Computed values

Formula	Space group	Case	experimental value	Theory	Remark	Result
tetragonal Ca$_3$Ag$_2$Sn	P4/mmm	same cell size and shape as Ca$_3$Ag$_2$Ga	-	WC	-	DOS within ~0.2 eV of E$_F$ 0.509 states/eV per atom
tetragonal Y$_2$Co$_3$RuGe$_4$	P$\bar{4}$m2	-	-	GGA-PBEsol	doubtful	DOS within ~0.2 eV of E$_F$ 0.577 states/eV per atom
tetragonal Zn$_2$SiSe$_4$	I$\bar{4}$2d	-	-	SevenNet-0 (machine-learned potential)	-	bulk modulus B$_0$ 33 GPa
Co2AlGa2	P-3m1	on the lattice of Co2AlSi2	-	r²SCAN	-	bulk modulus B$_0$ 238 GPa
hexagonal chromium dinitride	P$\bar{6}$m2	-	-	SevenNet-l3i5 (machine-learned potential)	-	Hill shear modulus 120.8 GPa; VRH Young's modulus 324.0 GPa; elastic constant C$_{11}$ 406.1 GPa; elastic constant C$_{12}$ 244.1 GPa; elastic constant C$_{13}$ 199.0 GPa; elastic constant C$_{33}$ 1231 GPa
fluorite-type CoSi2	Fm-3m	-	volume = 12.87 Å³/atom (diffraction)	rSCAN	-	volume 12.6 Å3/atom
orthorhombic ZrCuAl	Imma	-1.5% uniaxial strain parallel to [010]	-	PET-OMAD-S (machine-learned potential)	-	strain energy 2.040 meV/atom; longitudinal stress in uniaxial tension (+) or compression (−) -2.744 GPa
tetragonal Ba$_4$Bi$_2$S	I4/mmm	-	-	vdW-DF-cx	-	heat of formation -1.35 eV atom⁻¹
trigonal Cr$_4$Mn$_2$CAs	P$\bar{3}$m1	-	-	HISS	-	DOS within ~0.2 eV of E$_F$ 0.459 states/eV per atom
tetragonal CoNi$_2$Li	P4/mmm	same cell size and shape as CoNi$_2$Zn	-	GGA-PBEsol	-	DOS within ~0.2 eV of E$_F$ 0.772 states/eV per atom; mean carrier speed at the Fermi energy 3.249 10⁵ m/s; spin polarization near E$_F$ -60.12 %; highest spin magnetic moment among all atomic sites 1.639 μB; magnetocrystalline anisotropy K per atom (K > 0 for an easy axis) 0.010 meV/atom; K$_u$ 0.153 MJ/m³
cubic NaAu$_3$HfTe$_4$	P$\bar{4}$3m	-	-	LDA	doubtful: it includes the strain energy of another functional's geometry	heat of formation -0.40 eV atom⁻¹
tetragonal ZnHfN$_2$	I4$_1$/amd	-	-	vdW-DF-cx	-	conduction-band effective mass 0.37 m₀